Computed values

SrAl2O(BO3)2 (R32, no. 155) | DFT-HSE06 | computed Eg (direct) 6.42 eV | density ρ 2.73 g/cc | ΔE vs. competing phases 4 meV atom⁻¹
EuWO4 (I41/a, no. 88) | DFT-r2SCAN | net spin moment 1.2 μB per atom
CsRhSn2S6 (P-31m, no. 162) | DFT-PBE | net spin moment 0.0 μB per atom
TlBiO2 (P21/m, no. 11) | r²SCAN+rVV10 | density ρ 8.97 g/cc | cohesive energy (E_coh) 3.72 eV atom⁻¹
NbZn (R-3m, no. 166) | r²SCAN+rVV10 | density ρ 8.48 g/cc | ΔE vs. competing phases -4 meV atom⁻¹ | cohesive energy (E_coh) 4.43 eV atom⁻¹ | Fermi-level density of states 0.48 per eV per atom
CsBiO2 (Pbcm, no. 57) | r²SCAN+rVV10 | atomic volume 24 Å3/atom
NaZn4TlSb4 (I4, no. 79) | DFT-r2SCAN | net spin moment 0.0 μB per atom
Cu2HgI4 (I-4, no. 82) | DFT-HSE06 | computed Eg (direct) 1.71 eV; vs experiment: Cu2HgI4 (I-42m): band gap = 1.96 eV (film, optical measurement)